Computed values

1. AgIn2PSe2 [I-4m2, #119], +0.5% biaxial strain parallel to (001): PET-MAD-S 1.6 (machine-learned potential) volume 27.3 Å³/atom
2. Mg2SnGeSe6 [R3, #146]: r²SCAN volume 23.6 Å³/atom
3. La2PtCu [Amm2]: PBEsol volume 24.2 Å³/atom
4. Rh2AlSi2 [P-3m1]: MACE-MPA-0 (machine-learned potential) volume 14.8 Å³/atom
5. Cd4Hg3S6Se [R3m, #160], at p = 2 GPa: r²SCAN volume 25.3 Å³/atom
6. Cu2Al intermetallic [Fm-3m, #225]: r²SCAN-L volume 15.1 Å³/atom
7. In2Ga2TeS5 [Cm, #8]: r²SCAN+rVV10 volume 24.1 Å³/atom
8. InGa2PSb2 [P3m1, #156]: r²SCAN+SOC volume 27.9 Å³/atom
9. matlockite (PbFCl) [P4/nmm]: r²SCAN+SOC volume 20.4 Å³/atom; vs experimental value: volume 20.40 Å³/atom (diffraction)
10. InAlPb2 intermetallic [P4/mmm, #123]: SCAN volume 26.6 Å³/atom
11. Sn2TiS2Se4 [P3m1, #156]: r²SCAN+D3(BJ) volume 23.9 Å³/atom
12. GaAl2PSb2 [P3m1], +3.6% biaxial strain in the (0001) plane: MS-B86bl volume 28.4 Å³/atom
13. Mg4AgPt3Sb4 (magnesium silver platinum antimonide) [P-43m, #215]: r²SCAN-L volume 21.5 Å³/atom
14. Ag2ZnSnS4 (silver zinc tin sulfide) [I-42m, #121]: PET-OMAD-S (machine-learned potential) volume 22.3 Å³/atom
15. W4STe7 [P3m1, #156]: BEEF-vdW volume 25.9 Å³/atom
16. SrHg2Mg2 intermetallic [I4/mmm, #139]: HSE06 volume 26.9 Å³/atom
17. ZrSi4C5 [I-4, #82]: WC volume 11.4 Å³/atom
18. HgAl2 intermetallic [Fm-3m, #225]: r²SCAN volume 20.2 Å³/atom
19. ScVO4 (scandium vanadium oxide) [P2/c, #13], at p = 6 GPa: PET-OMAD-S (machine-learned potential) volume 9.7 Å³/atom; vs experimental value: ScVO4 (I41/amd) at ambient pressure: volume 11.72 Å³/atom (diffraction)
20. GaCu3 [Pm-3m]: PBEsol volume 12.1 Å³/atom
21. TiPtSi (titanium platinum silicide) [P-62m, #189]: PET-MAD-S 1.6 (machine-learned potential) volume 14.9 Å³/atom
22. bridgmanite (MgSiO3) [Pnma]: rigid-ion Morse (force field) volume 8.7 Å³/atom; vs experimental value: volume 8.13 Å³/atom (diffraction)
23. MgCuZnCdSe4 [I-4, #82], at p = 2 GPa: LDA volume 22.8 Å³/atom
24. VPt [P4/mmm]: vdW-DF2 volume 15.4 Å³/atom; vs experimental value: volume 14.08 Å³/atom (diffraction)